DFT results

With DFT-PBEsol, we obtain for Be4SeTe3 in P-4m2 a θ_D^el of 352.5 K. With DFT-PBEsol, we obtain for Si₂As₂O in Cmc2₁, No. 36 (at the lattice parameters of Si₂P₂O) a computed band gap E_g of 0.64 eV. Calculations on macedonite (PbTiO₃) (uniaxial strain ε = +1.6% along [110]) with DFT-PBEsol yield a cell length a of 3.909 Å, a lattice constant c of 4.101 Å, a crystallographic density D_x of 8.030 g/cc, an average nearest-neighbor distance ⟨d_NN⟩ of 2.009 Å, a shortest center-to-vertex distance in the O coordination polyhedron of 1.783 Å and a longest O bond length in the first coordination shell of 1.978 Å. In experiments on unstrained PbTiO3 (tetragonal perovskite, P4mm), a = 3.904, c = 4.15 Å (298 K) and the density is 7.97 g/cm³. With DFT (LDA), we obtain for ZrN in P6₃/mmc, No. 194 ((112̄0) plane strained biaxially by -0.5%) a mean density of states in a window of roughly ±0.2 eV centred on E_F of 0.254 states/eV per atom, an energy relative to the unstrained structure of 1.017 meV atom⁻¹ and an average of the two in-plane principal stresses (tension taken as positive) of -2.969 GPa. Calculations on WVC₂ in Pmm2, No. 25 with DFT-r2SCAN yield a longest W bond length in the first coordination shell of 2.178 Å. With DFT-PBE, we obtain for MnFe₆Co in P4/mmm, No. 123 ((001) plane strained biaxially by -1%) an average volume per atom of 11.3 Å3/atom. With DFT-r2SCAN, we obtain for rock-salt KCl in Fm-3m (at 3 GPa) an average volume per atom of 27.7 Å3/atom. In the lab, KCl (Fm-3m) at ambient pressure shows a volume of 30.94 Å³/atom (diffraction). With MS2, we obtain for D019 Fe₃Sn in P6₃/mmc, No. 194 (opposite spins on successive (0001) layers) a mean density of states in a window of roughly ±0.2 eV centred on E_F of 0.738 states/eV per atom and a largest single-site spin moment (m_max) of 2.173 μB. When Fe3Sn (D0_19, P63/mmc) is measured, the ordered moment is 2.27 μB (for Fe, 77 K). With PET-MAD-S 1.6 (machine-learned potential), we obtain for AgAl in Pmmn, No. 59 an average volume per atom of 16.4 Å3/atom. As measured, AgAl (R-3m) has a volume of 17.18 Å³/atom (diffraction). Calculations on HfZrTiN₃ in C2/m, No. 12 ((001) plane strained biaxially by +0.5%) with TPSS yield a mean density of states in a window of roughly ±0.4 eV centred on E_F of 0.319 states/eV per atom. Calculations on ordered Mo₀.₅W₀.₅O₃ in P4mm, No. 99 ((110) plane strained biaxially by -1.2%) with DFT-PBEsol yield an average of the two in-plane principal stresses (tension taken as positive) of -5.551 GPa. With DFT-PBE, we obtain for ceria (CeO₂) in Fm3̄m, No. 225 an average volume per atom of 13.6 Å3/atom. In experiments on it, the volume is 13.18 Å³/atom (298 K, diffraction).